Computed values

Calculations on MgTi2Mo [P4/mmm] with PET-OMat-S (machine-learned potential) (remark: without LO-TO splitting) yield a highest Γ-point phonon frequency of 280 1/cm.
Calculations on Sr₄SbBiO [I4mm, No. 107] (at the lattice parameters of Ba₄SbBiO) with HSE06 hybrid DFT yield a calculated Eg (direct) of 1.163 eV.
Calculations on BiIn₂SbS₆ [Pmn2₁, No. 31] (-0.75% (100) biaxial strain) with MACE-MPA-0 (machine-learned potential) (remark: without LO-TO splitting) yield a highest Γ-point phonon frequency of 328 1/cm.
With HSE06 hybrid DFT, we obtain for Pt₂Ti₃Si [P4/mmm, No. 123] (at the lattice parameters of Ti₃Pt₂Ga) a lowest optical phonon frequency at Γ (imaginary shown as negative) of 59.11 1/cm.
With SevenNet-l3i5 (machine-learned potential), we obtain for Ti₂S₃ [Immm, No. 71] a highest zone-center phonon frequency of the computed cell of 343.2 1/cm.
Calculations on Mg3Zn2O5 [I4/mmm] (+5.4% shear strain between [001] and [100]) with HSE06 hybrid DFT yield a calculated Eg (direct) of 4.704 eV.
Calculations on Cu2HgGeS2Te2 [C2] (-2% biaxial strain in the (010) plane) with r2SCAN meta-GGA (remark: doubtful: the gap is so narrow that the bands may be crossed or inverted) yield a calculated Eg of 0.0 eV.
Calculations on Ni₃Sc₂Ca [P4/mmm, No. 123] with PET-OMat-S (machine-learned potential) yield a B0 of 77 GPa.
Calculations on Sr3CaCl4Br4 [Cm] with DFT (PBEsol) (remark: doubtful) yield a harmonic average of the effective mass of holes over crystal directions of 1.812 m0.
Calculations on SnPAsO6 [P312] with HISS yield a calculated Eg (direct) of 4.763 eV, a harmonic average of the effective mass of holes over crystal directions of 0.527 m0, a Hill-averaged shear modulus GH of 71.41 GPa, an isotropic Young's modulus in the Voigt–Reuss–Hill (VRH) scheme of 185.9 GPa, an elastic constant C11 of 361.1 GPa and an elastic constant C12 of 138.1 GPa.
With HSE06 hybrid DFT, we obtain for Cr₄NbHf [F4̄3m, No. 216] an electronic DOS in a window of about ±0.2 eV centered on the Fermi energy of 0.393 states/eV per atom, a Hill-averaged shear modulus GH of 70.75 GPa, an isotropic Young's modulus in the Voigt–Reuss–Hill (VRH) scheme of 193.1 GPa, an elastic constant C11 of 302.8 GPa, an elastic constant C12 of 204.9 GPa and an elastic constant C44 of 90.57 GPa.
Calculations on SrCuSi3 [I4mm] with MACE-MPA-0 (machine-learned potential) yield a ΔHf of -0.3 eV per atom.
Calculations on WMo₂Ta₃B₆ [C2, No. 5] with HISS yield a volume per atom of 11 A^3/atom.
Calculations on In3Ga3As4Sb2 [P3m1] with DFT-LDA (remark: doubtful: it includes the strain energy of another functional's geometry) yield a ΔHf of -0.2 eV per atom.
Calculations on EuMg₂As₂ [P3̄m1, No. 164] ((0001)-plane biaxial strain: -1.5%, cell clamped out of plane) with DFT (PBEsol) yield a net spin moment of 1.4 μ_B/atom.
Calculations on TiZnAl2 [I4/mmm] with DFT (PBEsol) yield an electron-phonon resistivity at 300 K of 19 uOhm cm.
With PBE0, we obtain for ZnHg₂SnTe₄ [R3m, No. 160] a calculated Eg (direct) of 1.567 eV.
With r2SCAN+D4, we obtain for Cd₂SrBa₂ [P3̄m1, No. 164] a ΔHf of -0.2 eV per atom.
Calculations on Ga₂In₂AsP₂Sb [P2, No. 3] (P = 0.5 GPa) with DFT (PBEsol) yield a volume per atom of 25 A^3/atom.
With DFT (PBEsol), we obtain for Al₂Ga₂B₂Sb₃P₃ [C2, No. 5] a Hill-averaged shear modulus GH of 46.70 GPa, an isotropic Young's modulus in the Voigt–Reuss–Hill (VRH) scheme of 117.6 GPa, a highest zone-center phonon frequency of the computed cell of 585.5 1/cm, a ΔE_mix vs. Imm2 GaAlBP₃ and Imm2 GaAlBSb₃ of 42.05 meV/atom, an isotropic Poisson ratio (VRH) of 0.259 and a Vickers hardness (empirical model) of 7.052 GPa.
With r2SCAN+SOC, we obtain for Mg2YCo2 [I4/mmm] a net spin moment of 0.5 μ_B/atom.
Calculations on Ca3Hf3Sb2P4 [P-1] with WC yield a ΔHf of -1.1 eV per atom.
With r2SCAN+rVV10, we obtain for Mg6TiO8 [Fm-3m] (-0.75% uniaxial strain along [001]) a calculated Eg of 4.1 eV.
Calculations on Cu₃SrO₄ [P4/mmm, No. 123] with SevenNet-l3i5 (machine-learned potential) yield a volume per atom of 14 A^3/atom.
Calculations on Ni₂Y₃O₆ [I4/mmm, No. 139] with PBEsol+U yield an electronic DOS in a window of about ±0.4 eV centered on the Fermi energy of 0.177 states/eV per atom.
With DD-RSH-CAM, we obtain for cubic BN (+1% (111) biaxial strain) a calculated Eg (direct) of 11.58 eV. Measurements on BN (hexagonal (layered), P63/mmc) find a smallest direct gap of 6.42 eV (film, 300 K, photocurrent excitation spectroscopy).
Calculations on YAg2Ga2 [I4/mmm] with r2SCAN meta-GGA yield a ΔHf of -0.4 eV per atom.
With DFT-LDA, we obtain for Rb₂KF₃ [I4/mmm, No. 139] (remark: doubtful: it relaxed to a cell whose proportions differ from the given one's by over 8%) a ΔHf of -2.5 eV per atom.
With DFT (PBEsol), we obtain for cubic SrF₂ [Fm3̄m, No. 225] a ΔHf of -3.9 eV per atom. Experimentally, it has a formation enthalpy of -1215 kJ/mol (298 K).
Calculations on Ba2SrMg2As4 [C2/m] with r2SCANh yield a volume per atom of 29 A^3/atom.
With LMBJ, we obtain for GaAl₂P₃ [R3, No. 146] a calculated Eg (direct) of 2.668 eV.
With rev-vdW-DF2, we obtain for NbO [R-3m] (remark: without LO-TO splitting) a highest Γ-point phonon frequency of 388 1/cm.